Computed values

At the DFT-PBEsol level, rhombohedral Al2Mg3O6 (No. 160) (+1.6% biaxial strain in the (0001) plane, other dimensions held) shows an E(ε) − E(0) of 6.186 meV atom⁻¹ and an average in-plane normal stress (+ tensile, − compressive) of 5.914 GPa. According to SCAN, rock salt NSc has a cell volume per atom of 11.3 Å3/atom. Experimentally, it has a volume of 10.94 Å³/atom (diffraction). According to rev-vdW-DF2, trigonal Ge2Sb2Te5 (+0.5% uniaxial strain along [1-100]) has an average lateral strain of -0.130 %. At the DFT-PBE level, CdMgSn2O6 (R3) (+2.4% biaxial strain in the (11-20) plane) (remark: doubtful) shows a directionally averaged hole effective mass (harmonic mean) of 2.294 m0. According to DFT-r2SCAN, trigonal GaN3Sc2 (No. 164) (+2.4% biaxial strain in the (0001) plane, other dimensions held) has an electron band mass of 0.44 m0. At the EAM (force field) level, TiCu (P-6m2) (remark: doubtful: it relaxed to a cell whose proportions differ from the given one's by over 8%; without LO-TO splitting) shows a highest optical phonon frequency at Γ of 282 cm^-1. At the PBE+D3(BJ) level, W3MoS8 (P-6m2) (+0.75% biaxial strain in the (0001) plane) shows a strain perpendicular to the (0001) plane of -0.241 %. At the WC level, rhombohedral CoCu2Ni2 (No. 166) shows a magnetization M of 0.54 Bohr magnetons per atom. According to DFT-PBE, RuCoNi2Si8 (Cmmm) (+2.25% biaxial strain in the (001) plane) has a cell length a of 7.946 angstrom, a length of lattice vector b of 11.21 angstrom, a length of lattice vector c of 3.755 angstrom, a ρ of 4.983 g/cm3, a mean NN distance of 2.362 angstrom and a min. Si–1NN distance of 2.348 angstrom. According to DFT-PBEsol, rhombohedral Mn3O6Te (No. 148) (remark: not the ground state) has a cell volume per atom of 12.0 Å3/atom. Measurements on Mn3O6Te (R-3) find a volume of 12.11 Å³/atom (293 K, diffraction). According to CHGNet 0.3.0 (machine-learned potential), PbFCl-type BaFI (+1.6% uniaxial strain along [100]) has an E(ε) − E(0) of 0.619 meV atom⁻¹ and a σ_uniaxial (tensile > 0) of 0.398 GPa. According to vdW-DF-cx, CrVO3 (R3c) has a maximum atom-resolved spin moment of 2.219 Bohr magnetons. According to DFT (LDA), orthorhombic B2FeNi (No. 74) (+1.5% biaxial strain in the (001) plane) has a magnetization M of 0.16 Bohr magnetons per atom. At the PBE+D3(BJ) level, Cu shows a K0 of 165 GPa. As measured, it has a bulk modulus of 137.8 GPa. According to GLLB-SC, trigonal ordered Hg0.5Zn0.5S (No. 156) (-0.8% biaxial strain in the (0001) plane) has a theoretical band-gap energy of 1.04 eV. At the DFT-PBEsol level, tetragonal Se5TaV (No. 107) shows a cell volume per atom of 36.2 Å3/atom. At the WC level, HfGeSiSe6 (P2) shows a theoretical band-gap energy of 0.64 eV. At the PET-OMAD-S (machine-learned potential) level, h-Al2Ti (-3.6% biaxial strain in the (001) plane) shows a lowest optical phonon frequency at Γ (imaginary shown as negative) of 222.2 cm^-1. According to DFT-PBE, orthorhombic CoNiPtRu (No. 47) (on the lattice of FeCoPtNi) has a magnetization M of 0.63 Bohr magnetons per atom. At the DFT-PBEsol level, TiSi2O6 (C222) (on the lattice of GeSi2O6) (remark: doubtful) shows an average Ti-site bond length (4 nearest neighbors) of 1.775 angstrom. According to revPBE, LiCuZr4Sb6 (I-42m) (-3% uniaxial strain along [110]) has a density of electronic states g(E) within roughly 0.4 eV on either side of the Fermi level of 0.556 states/eV per atom. According to MACE-MPA-0 (machine-learned potential), tetragonal Co3Pd3PtW (No. 115) has a cell volume per atom of 13.7 Å3/atom. According to SevenNet-l3i5 (machine-learned potential), hexagonal-diamond Ge (No. 194) (+0.75% biaxial strain in the (0001) plane) (remark: without LO-TO splitting) has a highest optical phonon frequency at Γ of 218 cm^-1. In experiments on unstrained Ge (4-layer polytype, P63/mmc), the highest zone-centre phonon is 299 cm⁻¹ (powder, Raman). According to DFT-PBE, GaSb (F-43m) (on the lattice of InSb) has a K0 of 14 GPa. Experimentally, unstrained GaSb (cubic, F-43m) has a bulk modulus of 56.35 GPa (298 K).